First-principles data

At the PBEsol level, rhombohedral Mg2Cd4ZnSe7 (space group R3m) (uniaxially strained by +2% along [0001]) shows a volume of 27.0 Å³ per atom.

Measurements on PtAs2 (Pa-3) find a volume of 17.70 Å³/atom (diffraction). According to PET-OMat-S (machine-learned potential), orthorhombic PtAs2 (platinum diarsenide) (space group Pnnm) has a volume of 19.3 Å³ per atom.

According to r2SCAN, trigonal In2AlSb3 (space group P3m1) has a shear modulus (Hill average) of 25.78 GPa, a Young's modulus (Hill average) of 65.55 GPa, an elastic constant C11 of 86.80 GPa, an elastic constant C12 of 30.70 GPa and an elastic constant C13 of 25.66 GPa.

Experiment gives unstrained SiO2 (amorphous) a density of 2.27 g/cm³ (300 K). At the PBEsol level, monoclinic SiO2 (silica) (space group C2/c) (uniaxially strained by -1.6% along [001]) shows a lattice constant a of 8.939 Å, a lattice constant b of 4.913 Å, a lattice constant c of 8.741 Å, a density of 2.247 g/cm³, a mean distance to the nearest neighbour of 1.615 Å and a shortest distance from Si to its first shell of neighbours of 1.609 Å.